tantalum molybdenum sulfide (TaMoS4) [P-6m2, hexagonal], +3% equibiaxial strain in (0001), other strain components zero by PBE+D3(BJ) -> DOS near EF (about ±0.2 eV) 0.409 states/eV per atom, strain energy 25.39 meV atom⁻¹, average in-plane stress (σxx + σyy)/2 (tensile > 0) 7.302 GPa
intermetallic TaNbW2Mo2 [Amm2, orthorhombic], biaxially strained by +0.8% in the (100) plane by DFT (PBEsol) -> DOS near EF (about ±0.2 eV) 0.486 states/eV per atom, strain energy 2.940 meV atom⁻¹, average in-plane stress (σxx + σyy)/2 (tensile > 0) 3.821 GPa
intermetallic Zr2Ni [I4/mcm, tetragonal], at 4.5 GPa by RPBE -> DOS near EF (about ±0.2 eV) 0.981 states/eV per atom
intermetallic TaZrW2 [P2/m, monoclinic] by AM05 -> DOS near EF (about ±0.2 eV) 1.077 states/eV per atom, Fermi-surface average of vF 4.444 10⁵ m/s
intermetallic Co2PtNi [Pmmm, orthorhombic] by DFT (PBEsol) -> DOS near EF (about ±0.2 eV) 1.114 states/eV per atom, Fermi-surface average of vF 2.899 10⁵ m/s, spin polarization P close to the Fermi level -70.15 %, maximum site-projected spin moment 1.722 Bohr magnetons, intraband plasma frequency ωp (isotropic average) 6.130 eV, ρ × λ (directional average) 6.462 10⁻¹⁶ Ω m²
Sn2PbSi [Pmm2] by DFT (PBEsol) (remark: doubtful) -> DOS near EF (about ±0.2 eV) 0.109 states/eV per atom
GeSn7 [P-43m] by WC -> DOS near EF (about ±0.2 eV) 0.089 states/eV per atom
Sn2Te2SeS [Pm, monoclinic] by DFT (PBE) -> DOS near EF (about ±0.2 eV) 0.364 states/eV per atom
In2CdGeO6 [P-6m2, hexagonal] by DFT (PBE) -> DOS near EF (about ±0.2 eV) 0.077 states/eV per atom
nickel cobalt boride (NiCoB2) [P21/m, monoclinic], uniaxially strained by -0.5% along [100] by DFT (PBEsol) -> DOS near EF (about ±0.2 eV) 0.488 states/eV per atom, strain energy 0.213 meV atom⁻¹, uniaxial stress (tension positive) -1.933 GPa
strontium rhodium phosphide (SrRh2P2) [I4/mmm, tetragonal] by DFT-LDA -> DOS near EF (about ±0.2 eV) 0.641 states/eV per atom
zirconium titanium nitride (ZrTiN2) [P-6m2, hexagonal] by rSCAN -> DOS near EF (about ±0.2 eV) 0.279 states/eV per atom
Ir2CoGeSi4 [Pm, monoclinic], at 12 GPa by DFT (PBE) -> DOS near EF (about ±0.2 eV) 0.376 states/eV per atom
TiTaC2 [R-3m], on the lattice of ZrTaC2 by DFT (PBEsol) -> DOS near EF (about ±0.2 eV) 0.336 states/eV per atom, Fermi-surface average of vF 6.128 10⁵ m/s
SrGaNO2 [P4/mmm] by AM05 -> DOS near EF (about ±0.2 eV) 1.020 states/eV per atom
intermetallic Fe3PtNi [P4mm, tetragonal] by DFT (PBEsol) (remark: doubtful) -> DOS near EF (about ±0.2 eV) 0.821 states/eV per atom
CaCu5-type Ir5Th by DFT (PBEsol) -> DOS near EF (about ±0.2 eV) 1.099 states/eV per atom
hafnium nitride (HfN) [Fm-3m, cubic], at the lattice parameters of NbN by r2SCAN meta-GGA -> DOS near EF (about ±0.2 eV) 0.272 states/eV per atom
PdTaNbSe6, sheet, on the lattice of PdTaNbS6 by DFT (PBEsol) (remark: doubtful) -> DOS near EF (about ±0.2 eV) 0.180 states/eV per atom
Re2S3Te [P3m1, trigonal] by PBE+D3(BJ) -> DOS near EF (about ±0.2 eV) 0.716 states/eV per atom, spin polarization P close to the Fermi level 16.32 %, maximum site-projected spin moment 0.401 Bohr magnetons
TaSiC2 [P63mc, hexagonal] by LAK -> DOS near EF (about ±0.2 eV) 0.322 states/eV per atom
VSnS4 [P-3m1], +1% uniaxial strain along [1-100] by DFT-LDA -> DOS near EF (about ±0.2 eV) 0.351 states/eV per atom, spin polarization P close to the Fermi level 73.72 %, maximum site-projected spin moment 0.985 Bohr magnetons
Mg3GaC [Pm-3m] by DFT (PBEsol) -> DOS near EF (about ±0.2 eV) 0.333 states/eV per atom, Voigt–Reuss–Hill shear modulus 46.26 GPa, Young's modulus (Voigt–Reuss–Hill average) 113.0 GPa, C11 136.4 GPa, C12 33.32 GPa, C44 43.02 GPa
intermetallic MgHf [R-3m, rhombohedral] by DFT (PBEsol) -> DOS near EF (about ±0.2 eV) 0.614 states/eV per atom, Fermi-surface average of vF 3.935 10⁵ m/s
δ-VN by DFT (PBEsol) -> DOS near EF (about ±0.2 eV) 0.824 states/eV per atom, Voigt–Reuss–Hill shear modulus 172.8 GPa, Young's modulus (Voigt–Reuss–Hill average) 444.1 GPa, C11 693.1 GPa, C12 170.5 GPa, C44 130.2 GPa; vs measured: shear modulus 142 GPa (NaCl type), Young's modulus 380 GPa (cubic, 298 K); VN (Fm-3m): C11 533 GPa (film, line-focus acoustic microscopy), C44 133 GPa (film, line-focus acoustic microscopy); VN (cubic, Fm-3m): C12 142 GPa (epitaxial single-crystal film on MgO(001), 2.6 um thick, SAW velocity directional variation)
platinum nickel silicide (PtNiSi2) [Pmn21, orthorhombic], biaxially strained by -2.4% in the (010) plane by DFT (PBEsol) -> DOS near EF (about ±0.2 eV) 0.283 states/eV per atom
Pt [Fm-3m, cubic] by DFT (PBE) -> DOS near EF (about ±0.2 eV) 1.885 states/eV per atom, Fermi-surface average of vF 4.085 10⁵ m/s, Voigt–Reuss–Hill shear modulus 55.16 GPa, Young's modulus (Voigt–Reuss–Hill average) 154.0 GPa, C11 302.4 GPa, C12 217.5 GPa; vs measured: shear modulus 64.1 GPa, Young's modulus 171 GPa (298 K, commercially pure), C11 358 GPa (extrapolated to 0 K), C12 250.7 GPa (single crystal, 300 K)
calcium magnesium zirconium phosphide (CaMgZr2P4) [P4/mmm, tetragonal] by DFT (PBEsol) -> DOS near EF (about ±0.2 eV) 0.276 states/eV per atom
molybdenum manganese phosphide (MoMnP2) [P-3m1, trigonal] by DFT (PBE) -> DOS near EF (about ±0.2 eV) 0.524 states/eV per atom, Fermi-surface average of vF 3.765 10⁵ m/s, spin polarization P close to the Fermi level -0.06 %, maximum site-projected spin moment 1.771 Bohr magnetons
iron nickel boride (FeNiB2) [Amm2, orthorhombic], biaxially strained by -1% in the (001) plane by PW91 -> DOS near EF (about ±0.2 eV) 0.427 states/eV per atom, Fermi-surface average of vF 3.208 10⁵ m/s, spin polarization P close to the Fermi level 7.55 %, maximum site-projected spin moment 0.988 Bohr magnetons
InSbSe2 [P3m1, trigonal], at the lattice parameters of AuSbSe2 by AM05 -> DOS near EF (about ±0.2 eV) 0.797 states/eV per atom, Fermi-surface average of vF 3.001 10⁵ m/s
TaWSTe3, sheet by DFT (PBE) -> DOS near EF (about ±0.2 eV) 0.389 states/eV per atom, average in-plane Young's modulus of the sheet 87.76 N/m